We ran DFT-HSE06 on Cu2SnS3 (space group Cc) (remark: doubtful: the step to a band edge, which was taken from another method's bands, may not hold here) and found that its computed minimum vertical band gap is 0.571 eV. We ran SevenNet-0 (machine-learned potential) on Ag4TeO5 (space group P-1) (remark: without LO-TO splitting) and found that its top zone-centre optical mode is 556 cm^-1. In experiments on LaNbO4 (monoclinic fergusonite, C2/c) at ambient pressure, the highest zone-centre phonon is 803.4 cm⁻¹ (powder, 300 K, Raman spectroscopy). We ran DFT-PBE on lanthanum niobate (LaNbO4) (space group I41/a) (at 6 GPa) (remark: without LO-TO splitting) and found that its top zone-centre optical mode is 795 cm^-1. When ordered GeS0.5Te0.5 (space group P4/mmm) (at 6 GPa) is calculated with DFT-PBE, the (V − V0)/V0 is -8.780 %. Experiment gives unstrained TaPb2ScO6 (Fm-3m) a highest zone-centre phonon of 823 cm⁻¹ (single crystal, Raman scattering). We ran MACE-MPA-0 (machine-learned potential) on TaPb2ScO6 (space group Amm2) (+1% uniaxial strain along [001]) (remark: without LO-TO splitting) and found that its top zone-centre optical mode is 713 cm^-1. We ran SCAN on Pt6Si5 (space group P21/m) (-3% uniaxial strain along [010], other dimensions held) and found that its mean density of states in a window of roughly ±0.4 eV centred on EF is 0.138 states/eV per atom. When VZrC2 (space group C2/m) (+1.6% uniaxial strain along [100], other dimensions held) is calculated with PET-OMat-S (machine-learned potential), the ΔE vs. the undeformed cell is 3.762 meV atom⁻¹ and the applied uniaxial stress (σ > 0 for tension) is 6.771 GPa. When BeCd3S2Se2 (space group P3m1) is calculated with GLLB-SC, the electron band mass is 0.17 mₑ. When ordered In0.25Ga0.75N (space group Pm) is calculated with DFT-PBE, the electron band mass is 0.10 mₑ. Measurements on TiTa5C6 (alloy, Fm-3m) find a Young's modulus of 544 GPa. When TiTa5C6 (space group Cmmm) is calculated with PET-MAD-S 1.6 (machine-learned potential), the Hill-averaged shear modulus GH is 153.4 GPa and the Young's modulus E in the Hill approximation is 382.3 GPa. We ran SevenNet-l3i5 (machine-learned potential) on ordered W0.5Mo0.5O3 (space group I4/mmm) (+0.75% biaxial strain in the (100) plane) and found that its mean atomic volume is 14.5 A^3/atom. When a two-dimensional (2D) nanosheet of tungsten disulfide (WS2) (+3% biaxial strain in its plane) is calculated with PET-MAD-S 1.6 (machine-learned potential), the ΔE vs. the undeformed cell is 32.70 meV atom⁻¹ and the average in-plane stress σ2D (+ tensile, − compressive) is 5.571 N/m. We ran PBE+D3(BJ) on 2H-tungsten diselenide (space group P63/mmc) (+0.8% biaxial strain in the (0001) plane) and found that its lattice strain perpendicular to the (0001) planes is -0.304 %. When Pd2LaGe2 (space group I4/mmm) (+6.75% shear strain between [100] and [001]) is calculated with SevenNet-0 (machine-learned potential), the ΔE vs. the undeformed cell is 8.455 meV atom⁻¹ and the shear stress component is 2.097 GPa. When SnNb2CGe2 (space group I-4m2) is calculated with DFT-PBEsol (remark: doubtful: it relaxed to a cell whose proportions differ from the given one's by over 8%), the mean atomic volume is 19.6 A^3/atom. Experimentally, CdSe (P63mc) has a volume of 28.05 Å³/atom (diffraction). We ran PBE+D3(BJ) on zinc-blende cadmium selenide and found that its mean atomic volume is 28.6 A^3/atom. We ran PET-OMat-S (machine-learned potential) on PtCuAl2 (space group P4/mmm) and found that its frequency of the lowest Γ-point optical mode (negative values denote imaginary frequencies) is 93.29 cm^-1. We ran DFT-PBEsol on NiPd (space group R-3m) and found that its lattice parameter a is 2.652 Å, its c-axis lattice parameter is 12.51 Å, its theoretical density is 10.79 g/cm³ and its average distance from each atom to its closest neighbor is 2.587 Å. When RuV2TiO6 (space group R3) is calculated with PW91, the mean density of states in a window of roughly ±0.2 eV centred on EF is 0.409 states/eV per atom, the spin polarisation of the electronic states near the Fermi level is 94.63 % and the maximum spin magnetic moment on a single atom is 1.719 μB. We ran DFT-r2SCAN on V2Zr3K4O12 (space group P-3m1) and found that its maximum spin magnetic moment on a single atom is 1.130 μB. When Cu2NF (space group P-4m2) is calculated with DFT-PBE, the mean atomic volume is 12.1 A^3/atom. When unstrained PdCs2I6 (I4/mmm) is measured, a = 8.987, c = 9.24 Å (single crystal, single-crystal X-ray diffraction). We ran DFT-PBEsol on PdCs2I6 (space group I4/mmm) (-1% biaxial strain in the (001) plane) and found that its lattice parameter a is 8.777 Å, its c-axis lattice parameter is 8.991 Å, its theoretical density is 5.436 g/cm³, its average distance from each atom to its closest neighbor is 2.965 Å, its shortest I–neighbor distance in the first coordination shell is 2.626 Å and its longest center-to-vertex distance in the I coordination polyhedron is 3.037 Å. We ran DFT-PBE on Fe7Ga5BSi2 (space group Pmma) and found that its maximum spin magnetic moment on a single atom is 1.710 μB. We ran DFT-PBE on AlGa2PAs2 (space group P3m1) and found that its lattice parameter a is 4.005 Å, its c-axis lattice parameter is 9.807 Å, its theoretical density is 4.232 g/cm³ and its average distance from each atom to its closest neighbor is 2.432 Å. We ran DFT-r2SCAN on ordered Ba0.75Sr0.25Te (space group Pm-3m) and found that its mean atomic volume is 42.6 A^3/atom. When cubic SrZrO3 (space group Pm-3m) is calculated with PBE0@PBE, the computed energy gap is 5.88 eV. Experimentally, ZnTe (P63mc) has a volume of 27.59 Å³/atom (diffraction). We ran PET-OMAD-S (machine-learned potential) on wurtzite zinc telluride (space group P63mc) and found that its mean atomic volume is 28.0 A^3/atom. In experiments on BN (P63/mmc), the band gap is 5.96 eV (hexagonal, indirect). When BN (space group P63/mmc) is calculated with GW (G0W0@PBE), the computed energy gap is 5.26 eV. We ran PET-OMat-S (machine-learned potential) on ordered CuS0.5Se0.5 (space group P3m1) and found that its mean atomic volume is 18.6 A^3/atom. When a sheet of Hf3TaS3Se5 (+1% biaxial strain in its plane) is calculated with MACE-MPA-0 (machine-learned potential), the ΔE vs. the undeformed cell is 1.847 meV atom⁻¹ and the average in-plane stress σ2D (+ tensile, − compressive) is 0.734 N/m. We ran DFT-PBEsol on CuNd2S4 (space group I4/mmm) and found that its mean atomic volume is 20.1 A^3/atom. When GeSSe (space group P3m1) is calculated with PBE+D3(BJ), the frequency of the lowest Γ-point optical mode (negative values denote imaginary frequencies) is 143.1 cm^-1.